Calculated properties

With GGA-PBE, we obtain for RuPb2TaO6 in Fm-3m (-2% biaxial strain in the (111) plane) a total magnetic moment per atom of 0.10 μB/atom.
With GGA-PBEsol, we obtain for NaVS2 in P-3m1, #164 an average volume per atom of 17.6 Å³ per atom. Experimentally, NaVS2 (R3m) has a volume of 16.98 Å³/atom (diffraction).
With GGA-PBEsol, we obtain for FeRhPtAl in Pmmm (+1% uniaxial strain along [010]) a total magnetic moment per atom of 0.95 μB/atom.
With MACE-MPA-0 (machine-learned potential), we obtain for SrBi2O6 in P-31m, #162 (-1.5% uniaxial strain along [0001]) a ΔE vs. the undeformed cell of 0.676 meV/atom and a uniaxial normal stress (compression negative) of -0.849 GPa.
Calculations on Pd3Ir3GeSi2 in P-6, #174 with GGA-PBEsol yield a density ρ of 13.27 g/cm3, a mean distance to the closest neighbouring atom of 2.441 angstrom, a lattice parameter a of 6.343 angstrom, a c-axis lattice parameter of 3.680 angstrom and an Ir-site bond length averaged over the 4 nearest neighbours of 2.426 angstrom.
With vdW-DF-C09, we obtain for AlWN2 in P-3m1, #164 an average volume per atom of 9.3 Å³ per atom.
Calculations on BaCaZr2O6 in Imm2 with GGA-PBE (remark: without LO-TO splitting) yield a top zone-centre optical mode of 752 1/cm.
With GGA-PBEsol, we obtain for YGaN2 in I4_1/amd, #141 an average volume per atom of 12.3 Å³ per atom.
With PBE+D3(BJ), we obtain for Cd2SbCl in R3m, #160 a bulk modulus B of 26 GPa.
With HSE, we obtain for a nanosheet of Cd2SbI (remark: doubtful) a VBM depth below vacuum of 4.42 eV.
Calculations on BiSeBr in Pnma, #62 with r2SCAN+D3(BJ) yield a lowest optical phonon frequency at Γ (imaginary shown as negative) of 22.53 1/cm.
Calculations on a nanosheet of SnZrTiS6 with GGA-PBE yield a VBM depth below vacuum of 6.44 eV.
With PBE+D3(BJ), we obtain for AlGaN2 in P3m1, #156 an average volume per atom of 10.3 Å³ per atom.
Calculations on AgI in F-43m (started as zinc blende) with PBE+D3(BJ) yield a calculated VBM–CBM gap of 1.34 eV. Experiment gives it a band gap of 2.91 eV (γ (zincblende), liquid-helium temperature where available).
With GGA-PBEsol, we obtain for Ga3ScO6 in Cm, #8 (-1.2% biaxial strain in the (001) plane) a calculated VBM–CBM gap of 2.83 eV.
With DFT-LDA, we obtain for Hg3Bi in Fm-3m, #225 a mean Fermi velocity ⟨vF⟩ of 8.350 10⁵ m/s, a single-crystal elastic constant C11 of 53.78 GPa, a single-crystal elastic constant C12 of 67.00 GPa and a single-crystal elastic constant C44 of -12.98 GPa.
With rSCAN, we obtain for TiZr2Ta5Si4 in Cmm2, #35 (-3% uniaxial strain along [010]) a N(E) within ~0.4 eV of EF of 0.549 states/eV per atom.
Calculations on GeBi2Sb2Te7 in P-3m1, #164 with rev-vdW-DF2 yield an average volume per atom of 32.5 Å³ per atom.
With DFT-LDA, we obtain for In2AlAs2Sb in Imm2, #44 (remark: doubtful: the gap is so narrow that the bands may be crossed or inverted) a calculated direct band gap of 0.071 eV.
With GGA-PBE, we obtain for Bi2Se in P-3m1 an average volume per atom of 31.8 Å³ per atom.
With MACE-MPA-0 (machine-learned potential), we obtain for Ba3Zr2HfO9 in P-3m1, #164 a formation enthalpy of -3.43 eV/atom.
With HSE, we obtain for GaAl3O6 in R3, #146 (+6.75% shear strain between [1-100] and [11-20]) a calculated VBM–CBM gap of 6.22 eV. Measurements on GaAl3O6 (alloy, R-3c) find a band gap of 7.88 eV (film, XPS energy-loss onset).
Calculations on Na4MgCd in I422, #97 with PET-OMAD-S (machine-learned potential) yield a lowest optical phonon frequency at Γ (imaginary shown as negative) of 59.84 1/cm.
Calculations on BaSrHfNbO6 in I-4m2, #119 with GGA-PBE yield an average volume per atom of 14.1 Å³ per atom.
Calculations on WRuO4 in P-42_1m, #113 (+3% biaxial strain in the (001) plane) with GGA-PBEsol yield a mean in-plane normal stress in the tension-positive convention of 12.97 GPa.
Calculations on SrCaAsI in Pmm2, #25 (+0.5% biaxial strain in the (001) plane) with r²SCAN yield an average electron effective mass of 0.31 m₀.
Calculations on Al3GaAs4 in P-43m (+1.5% biaxial strain in the (111) plane) with r²SCAN yield a calculated VBM–CBM gap of 1.18 eV. In the lab, unstrained Ga0.25Al0.75As (alloy, F-43m) shows a band gap of 2.0 eV (300 K, indirect, Schottky barrier photoresponse).
Calculations on 2H-CuInO2 in P6_3/mmc, #194 with revPBE yield a calculated direct band gap of 0.810 eV.
With GGA-PBEsol, we obtain for ScCo4Si in P-6m2, #187 a N(E) within ~0.2 eV of EF of 1.204 states/eV per atom, a spin polarization near the Fermi level of -59.56 % and a largest local spin magnetic moment μ_spin of 1.355 μB.
With vdW-DF-C09, we obtain for KNbO3 in R-3, #148 (remark: doubtful: it includes the strain energy of another functional's geometry) a formation enthalpy of -2.79 eV/atom. In experiments on KNbO3 (orthorhombic perovskite, Amm2), the formation enthalpy is -1336 kJ/mol, or -2.769 eV/atom (powder, 298 K, oxide melt solution calorimetry with thermochemical cycle).
Calculations on GeSi3 in C2 with MACE-MPA-0 (machine-learned potential) yield an average volume per atom of 19.1 Å³ per atom.
With rev-vdW-DF2, we obtain for Pb3AsPO8 in R3m, #160 (remark: doubtful) a hole effective mass (harmonic mean over directions) of 1.775 m₀.